Computed values

Calculations on trigonal AlGa2Sb3 (P3m1, trigonal) with PET-OMat-S (machine-learned potential) yield a bulk modulus K of 47 GPa. Calculations on trigonal BBi2Ga (P3m1, trigonal) with PET-MAD-S 1.6 (machine-learned potential) yield a wavenumber of the lowest-lying optical phonon at the Brillouin zone centre (negative if imaginary) of 43.57 1/cm. Calculations on cristobalite-type BO4P (I-4, tetragonal) (+0.75% isotropic strain within the (001) plane) with r2SCAN yield a volume of 10.6 Å^3/atom. In experiments on unstrained BO4P (I-4), the volume is 10.38 Å³/atom (diffraction). With PBE, we obtain for cubic FePd3 (Pm-3m, cubic) (in the unit cell of Ni3Fe) an average nearest-neighbor distance of 2.507 Å and a mean Pd-site bond distance (CN = 12) of 2.507 Å. Calculations on monoclinic MgSSe3Zn3 (Pm, monoclinic) (biaxially strained by +2% in the (001) plane, cell otherwise fixed) with LDA yield an electron band mass of 0.12 m0. With r2SCAN, we obtain for Ti2GeSi3 (C222) a cell parameter a of 4.842 Å, a cell length b of 8.337 Å, a cell length c of 8.590 Å, a density of 4.839 g/cc, an average nearest-neighbor distance of 2.535 Å and a smallest first-neighbour distance of titanium of 2.545 Å. Calculations on Ni4GeSi3 (R3) with PBE yield a density of electronic states g(E) within roughly 0.2 eV on either side of the Fermi level of 0.358 states/eV per atom. Calculations on trigonal C2MoSi (P3m1, trigonal) (+3% isotropic strain within the (11-20) plane) with PBEsol yield a lattice strain Δd/d_0 of the (11-20) planes of -2.261 %. With revTPSS, we obtain for FePd (Pm-3m) (remark: not the ground state) a density of electronic states g(E) within roughly 0.2 eV on either side of the Fermi level of 1.226 states/eV per atom, a spin polarisation near the Fermi level of -82.32 % and a maximum site-projected spin moment of 3.078 μ_B. Experimentally, FePd (CuAu type, P4/mmm) has an ordered moment of 2.9 μB (for Fe, ordered state). With PBE, we obtain for sulvanite Cu3S4V a calculated lowest direct band-gap energy E_dir of 1.332 eV. With PBE, we obtain for Pd3Nb2S8 (Pbam) (on the lattice of Pd3Nb2Se8) an average nearest-neighbor distance of 2.382 Å and a mean first-shell distance ⟨R⟩ for the S site of 2.468 Å. Calculations on trigonal CNbW (P3m1, trigonal) with PBEsol yield a volume of 13.0 Å^3/atom.